Computed values

According to HSE06@PBE, ZnSO$_4$ in I$\bar{4}$ has a theoretical band gap of 6.66 eV. According to DFT (PBE), RuMn3O8 in Pm (remark: not the ground state; doubtful) has a shortest distance from Ru to its first shell of neighbours of 1.942 Å and a longest distance from Ru to its first shell of neighbours of 2.015 Å. According to PET-MAD-S 1.6 (machine-learned potential), Sr$_3$Ti$_2$ZrO$_9$ in P4/mmm (at 4 GPa) has a volume of 12.5 Å³/atom. At the DFT (PBE) level, KTaO2S in P4/mmm (at 20 GPa) shows a volume of 14.4 Å³/atom. According to DFT (PBE), PbHgSSe in Pmm2 (remark: doubtful) has a density of states within about 0.2 eV of the Fermi level of 0.104 states/eV per atom. According to DFT (PBEsol), SrPbCuO$_3$ in Imm2 (at 10 GPa) has a longest distance from Sr to its first shell of neighbours of 2.561 Å and a change in volume of -7.611 %. At the DFT (PBEsol) level, Ga$_5$PAs$_2$Sb$_2$ in R3m (at 6 GPa) (remark: doubtful) shows a density of states within about 0.2 eV of the Fermi level of 0.026 states/eV per atom. At the PBE+D3(BJ) level, InGaSe2 in R3m (-1% biaxial strain in the (0001) plane) shows a lattice constant a of 3.855 Å, a lattice constant c of 24.51 Å, a density of 5.411 g/cm³, a mean distance to the nearest neighbour of 2.561 Å, a shortest distance from In to its first shell of neighbours of 2.614 Å and a longest distance from In to its first shell of neighbours of 2.620 Å. At the DFT (PBEsol) level, HfGe$_2$Si$_3$N$_8$ in C2 shows a lowest optical phonon at the zone centre (negative if imaginary) of 106.8 cm⁻¹, a mean electronic relative permittivity of 5.828 and a long-wavelength refractive index (mean over directions) of 2.414. According to PBE+U, TiPO$_4$ in Cmcm (remark: doubtful) has a density of states within about 0.4 eV of the Fermi level of 0.113 states/eV per atom. According to r2SCAN meta-GGA, Mn$_2$Sb$_2$Te$_5$ in P$\bar{3}$m1 (shear strain of +4.5% between the [1$\bar{1}$00] and [0001] directions) has a net moment of 1.11 μB/atom. According to MACE-MPA-0 (machine-learned potential), CoNi2Cu in R3m has a lowest optical phonon at the zone centre (negative if imaginary) of 91.59 cm⁻¹. Experiment gives MgGeN2 (Pna21) a band gap of 4.28 eV (film, optical transmittance). According to DFT (PBE), MgGeN$_2$ in R3m (remark: doubtful: the gap is so narrow that the bands may be crossed or inverted) has a theoretical band gap of 0.10 eV. At the HSE06@PBE level, GeSiO4 in C2 (on the lattice of SnSiO4) shows a theoretical smallest direct gap of 6.007 eV. At the MACE-MPA-0 (machine-learned potential) level, ScNbS$_4$ in I$\bar{4}$ shows a bulk modulus of 13 GPa. According to WC, NaAu$_5$ in P6/mmm has a density of states at the Fermi level of 0.232 states/eV per atom. At the SevenNet-l3i5 (machine-learned potential) level, Pb$_2$Zn$_2$SSe$_3$ in Pm shows a volume of 27.3 Å³/atom. At the PET-OMat-S (machine-learned potential) level, In$_3$AlAs$_3$Bi in Amm2 shows a volume of 30.4 Å³/atom. According to r2SCAN meta-GGA, ScAlN$_2$ in P3m1 (-0.75% [0001] uniaxial strain) has a theoretical band gap of 3.67 eV. According to PET-OMat-S (machine-learned potential), Pd3Au5 in P4mm has a bulk modulus of 149 GPa. According to r2SCAN meta-GGA, Au$_5$Sn in R32 ((10$\bar{1}$0) in-plane biaxial strain of +0.8%) (remark: doubtful) has an energy relative to the unstrained cell of 0.681 meV/atom. When Mn3GaN (cubic, Pm-3m) is measured, the ordered moment is 2.34 μB (for Mn, 4.2 K). At the DFT (PBEsol) level, Mn3GaN in P4/mmm (remark: not the ground state) shows a density of states within about 0.4 eV of the Fermi level of 0.913 states/eV per atom and a largest spin moment on one atom of 1.513 μB. As measured, Si0.5Ge0.5 (alloy, amorphous) has an optical gap of 1.45 eV (film, hydrogenated a-Si,Ge:H, about 50 at.% Ge, glow discharge, Tauc plot). According to HSE06 hybrid DFT, SiGe in P$\bar{3}$m1 ((0001) in-plane biaxial strain of -1.2%) has a theoretical band gap of 0.75 eV. According to rev-vdW-DF2, Ba2ZrHfO6 in Fm-3m has a theoretical band gap of 3.32 eV.